Compound	Symmetry	Case	Theory	Result	lab value
tetragonal CrCu23Pd8	P4/mmm	-	r²SCAN	lattice constant a 7.369 Å; lattice constant c 7.355 Å	-
cubic AuCu4Sn	F-43m	-	r²SCAN	lattice constant a 6.974 Å	-
honeycomb layered Co2Na3O6Sb	-	-	r²SCAN	lattice constant a 5.445 Å; lattice constant b 8.993 Å; lattice constant c 5.615 Å; density 5.143 g/cm³; β of the conventional cell 108.2 °; shortest distance between two atoms 1.998 Å	a = 5.356, b = 9.27, c = 5.649 Å (295 K, powder X-ray diffraction, on the paper's own axes)
Y2Sb	Pnma	-	r²SCAN	lattice constant a 8.151 Å; lattice constant b 4.367 Å; lattice constant c 9.641 Å; density 5.798 g/cm³; mean distance to the nearest neighbour 3.088 Å; shortest distance between two atoms 3.028 Å	-
monoclinic Hg2MgTe5Zn2	Cm	-	r²SCAN	lattice constant a 7.784 Å; lattice constant b 4.494 Å; lattice constant c 18.65 Å	-
tetragonal AuCu2Zn	I4/mmm	Pd_Au center, site fraction 1/8	r²SCAN	lattice constant a 3.786 Å; lattice constant c 7.515 Å; mean distance from the doped site to its 12 nearest neighbours 2.642 Å; change in volume per atom -0.651 %	-
C15 NbCo2	Fd-3m	Pb substituting for Nb, 1 in 8	r²SCAN	lattice constant a 6.705 Å; mean distance from the doped site to its 16 nearest neighbours 2.867 Å; change in volume per atom 1.374 %	-
Cu2Sb-type manganese aluminum germanide	-	-	PBEsol	lattice constant a 3.850 Å; lattice constant c 5.820 Å; density 5.949 g/cm³; mean distance to the nearest neighbour 2.505 Å; mean distance from Ge to its 9 nearest neighbours 2.601 Å	a = 3.914 Å, density = 5.65 g/cm³ (tetragonal)